First-principles data

When orthorhombic BeSiAs2 (Pca2_1) is calculated with r2SCAN+rVV10, the modulus of rigidity is 64 GPa and the E is 153 GPa.
When Ge2W8Se13S16 (P-1) is calculated with r2SCAN+rVV10, the modulus of rigidity is 17 GPa and the E is 44 GPa.
We ran r2SCAN+rVV10 on monoclinic Li2GeSe3 (Cc) and found that its modulus of rigidity is 13 GPa and its E is 34 GPa.
We ran r2SCAN+U on monoclinic iron sesquioxide (Fe2O3) (C2/c) and found that its modulus of rigidity is 68 GPa and its E is 180 GPa. Experimentally, Fe2O3 (R-3c) has a Young's modulus of 228 GPa (298 K). Experimentally, Fe2O3 (hematite, R-3c) has a shear modulus of 91 GPa (298 K).
We ran r2SCAN+U on triclinic Cu13O7 (copper oxide) (P-1) and found that its modulus of rigidity is 5 GPa and its E is 14 GPa.
We ran r2SCAN+rVV10 on trigonal CsTh2Zr3N6 (cesium thorium zirconium nitride) (P-3m1) and found that its modulus of rigidity is 83 GPa and its E is 211 GPa.
We ran r²SCAN on monoclinic Zr2O3I2 (C2/m) and found that its modulus of rigidity is 18 GPa and its E is 44 GPa.
We ran r²SCAN on cubic titania (TiO2) (Pm-3m) and found that its modulus of rigidity is 42 GPa and its E is 114 GPa. As measured, TiO2 (rutile, P42/mnm) has a shear modulus of 115 GPa and a Young's modulus of 283 GPa (ceramic).
We ran r2SCAN+rVV10 on triclinic Li16Zn8Al16Se37S2 (P1) and found that its modulus of rigidity is 21 GPa.
When orthorhombic Er-Pt compound ErPt (Pnma) is calculated with r²SCAN, the modulus of rigidity is 38 GPa and the E is 103 GPa.
We ran r²SCAN on monoclinic RhIr3Ge4 (rhodium iridium germanide) (Pm) and found that its modulus of rigidity is 66 GPa and its E is 175 GPa.
When olivine-type Mg2SiS4 (Pnma) is calculated with r2SCAN+rVV10, the modulus of rigidity is 34 GPa and the E is 87 GPa.
When rhombohedral Zr5Si2C2N6 (R-3m) is calculated with r²SCAN, the modulus of rigidity is 172 GPa and the E is 418 GPa.
When trigonal Hf2NbC3 (hafnium niobium carbide) (P-3m1) is calculated with r²SCAN, the modulus of rigidity is 208 GPa and the E is 496 GPa.
We ran r²SCAN on rhombohedral Zr5CN4 (R-3m) and found that its modulus of rigidity is 165 GPa and its E is 408 GPa.
We ran GGA-PBEsol on tetragonal germanium oxide (GeO2) (I4/m) and found that its modulus of rigidity is 55 GPa and its E is 145 GPa. As measured, GeO2 (amorphous) has a shear modulus of 18.7 GPa (glass, listed for glass transition range). As measured, GeO2 (amorphous, glass) has a Young's modulus of 43.3 GPa.